Simulation summary

[PBEsol] Ge1 Pt1 Sr1 Zn2 in I4mm, tetragonal: V/N = 19.4 Å^3/atom
[r²SCAN] Al2 Ca1 Te4 in P4/nbm, tetragonal, (001) biaxial strain, ε = +1%: V/N = 32.5 Å^3/atom
[SOGGA] Al3 Au6 Nb2 Ta1 in Cmmm, orthorhombic: V/N = 16.2 Å^3/atom
[PBEsol] B1 Ge1 in Iba2, orthorhombic: V/N = 12.9 Å^3/atom
[HSE12s] C1 Ca2 Fe2 Ge2 in C2/m, monoclinic: V/N = 16.3 Å^3/atom
[HSE06] Pd1 Rh1 Y1 Zn1 in F-43m, cubic: V/N = 17.1 Å^3/atom
[LDA+SOC] zirconium nitride iodide in P4/nmm, tetragonal: V/N = 21.0 Å^3/atom
[PBEsol] Ba1 Se6 Ta2 in P-31m, trigonal: V/N = 28.8 Å^3/atom
[r²SCAN] Hf2PdSi2 in Immm: V/N = 16.5 Å^3/atom
[r²SCAN] As3 Ba4 Bi1 Cd2 in Cm, monoclinic: V/N = 34.7 Å^3/atom
[PBEsol] CoSi in Immm: V/N = 11.4 Å^3/atom
[AM05] Br2 Fr1 K1 in R-3m, rhombohedral: V/N = 44.3 Å^3/atom
[r2SCAN+D3(BJ)-ATM] BaLaHf2O5 in P4/mmm: V/N = 15.0 Å^3/atom
[PBEsol] Ge1 O6 Se2 in P2_1/c, monoclinic, (100) biaxial strain, ε = -0.5%: V/N = 13.9 Å^3/atom
[r2SCAN+rVV10] Bi1 Sb1 Se1 Te2 in P2/m, monoclinic: V/N = 32.1 Å^3/atom
[MACE-MPA-0 (machine-learned potential)] As1 Cu5 Y1 in P4/mmm, tetragonal: V/N = 16.3 Å^3/atom
[PBEsol] HfAuZn in P-6m2: V/N = 17.0 Å^3/atom
[r²SCAN] Al4 As3 Ga1 N2 in I-4m2, tetragonal: V/N = 16.8 Å^3/atom
[r²SCAN] AlNbO4 in I-4m2, -1% biaxial strain in the (001) plane: V/N = 11.3 Å^3/atom
[AM05] Ni1 Si1 Y1 in P-6m2, hexagonal: V/N = 17.2 Å^3/atom
[r2SCAN+SOC] B2 Nb4 Sn1 Te1 in P-6m2, hexagonal: V/N = 16.7 Å^3/atom
[LDA] layered hexagonal MgMoN2, (0001) biaxial strain, ε = +1%: V/N = 9.5 Å^3/atom [observed: unstrained MgMoN2 (P63/mmc): volume 9.68 Å³/atom (298 K, diffraction)]
[HSE06] In1 Nb2 Ru3 in P4/mmm, tetragonal: V/N = 15.8 Å^3/atom
[r²SCAN] Cr1 N1 Nb1 in P4/nmm, tetragonal: V/N = 11.1 Å^3/atom [observed: volume 11.36 Å³/atom (diffraction)]
[HSE06] Co4 Fe1 Ga3 in P4/mmm, tetragonal (remark: doubtful): V/N = 12.0 Å^3/atom
[PBEsol] Ti3Ru in Fm-3m: V/N = 15.0 Å^3/atom
[r2SCAN+D3(BJ)-ATM] Cl4 Cs2 F2 Ge1 in I4/mmm, tetragonal: V/N = 27.6 Å^3/atom
[LDA] Ga1 Zn3 in I4/mmm, tetragonal: V/N = 14.3 Å^3/atom
[r²SCAN] La1 O1 P1 Ta1 in P4/nmm, tetragonal: V/N = 18.7 Å^3/atom
[HSE06] C1 Nb2 Pb1 in P6_3/mmc, hexagonal: V/N = 16.3 Å^3/atom
[N12-SX] Hg3 Pb1 S4 in P-43m, cubic: V/N = 28.1 Å^3/atom
[PBEsol] Cs4 Se1 Te1 in P4/mmm, tetragonal: V/N = 52.1 Å^3/atom